{"compound": "CsBaBiTeO6", "space_group": "F-43m, cubic", "method": "r²SCAN", "volume [A^3/atom]": 15.8}
{"compound": "Ti2RuAl", "space_group": "Pmma, orthorhombic", "method": "GGA-PBEsol", "volume [A^3/atom]": 14.8}
{"compound": "Ag4MgAl3O8", "space_group": "R-3m", "method": "r²SCAN", "volume [A^3/atom]": 11.2}
{"compound": "Pt5Ge2", "space_group": "C2/c, monoclinic", "method": "r²SCAN", "volume [A^3/atom]": 16.2}
{"compound": "LiCa3YMg3SeS7", "space_group": "R3m", "method": "GGA-PBEsol", "volume [A^3/atom]": 20.2}
{"compound": "TiVC2", "space_group": "P63/mmc", "method": "r²SCAN", "volume [A^3/atom]": 9.5}
{"compound": "Mg8IrAu7Sn8", "space_group": "F-43m, cubic", "method": "r²SCAN", "volume [A^3/atom]": 22.0}
{"compound": "InMoAs22Te12Se24", "space_group": "Pm, monoclinic", "method": "r²SCAN+rVV10", "volume [A^3/atom]": 26.1}
{"compound": "NbO(AsO4)", "space_group": "P4/n", "method": "r²SCAN+rVV10", "volume [A^3/atom]": 12.3}
{"compound": "Cs4AsO3", "space_group": "P-3m1", "method": "r²SCAN+rVV10", "volume [A^3/atom]": 37.2}
{"compound": "CuH2S4", "space_group": "C2/m, monoclinic", "method": "r²SCAN+rVV10", "volume [A^3/atom]": 16.4}
{"compound": "LuNi4Si", "space_group": "Cmmm, orthorhombic", "method": "r²SCAN", "volume [A^3/atom]": 12.9}
{"compound": "Hf12Pb5B6Bi4", "space_group": "P-62m, hexagonal", "method": "GGA-PBEsol", "volume [A^3/atom]": 20.8}
{"compound": "Cu3HfTa3O12", "space_group": "R-3, rhombohedral", "method": "r²SCAN", "volume [A^3/atom]": 11.5}
{"compound": "ZrRuAs", "space_group": "P-62m", "method": "r²SCAN", "volume [A^3/atom]": 16.4}
{"compound": "CaO2", "space_group": "I4/mmm, tetragonal", "method": "r²SCAN", "volume [A^3/atom]": 12.0}
{"compound": "CuAl3O6", "space_group": "R-3", "method": "r²SCAN", "volume [A^3/atom]": 8.8}
{"compound": "PbTi12Ge11O48", "space_group": "Cmmm, orthorhombic", "method": "r²SCAN", "volume [A^3/atom]": 10.1}
{"compound": "Cu2ZnSnS4", "space_group": "I-42m", "method": "HSE", "volume [A^3/atom]": 20.2, "expt.": "Cu2ZnSnS4 (I-4): volume 20.02 Å³/atom (293 K, diffraction)"}
{"compound": "NiNb3F18", "space_group": "P-1, triclinic", "method": "r²SCAN+rVV10", "volume [A^3/atom]": 12.9}
{"compound": "Pr2NiZn", "space_group": "P21/m, monoclinic", "method": "r²SCAN", "volume [A^3/atom]": 24.3}
{"compound": "NaZr2(AsO4)3", "space_group": "R-3c, rhombohedral", "method": "r²SCAN", "volume [A^3/atom]": 15.7, "expt.": "volume 15.52 Å³/atom (diffraction)"}
{"compound": "ScHf2Ti6N11", "space_group": "Cm, monoclinic", "method": "r²SCAN", "volume [A^3/atom]": 11.1}
{"compound": "marcasite-type RuSb2", "method": "r²SCAN", "volume [A^3/atom]": 21.5, "expt.": "volume 21.05 Å³/atom (diffraction)"}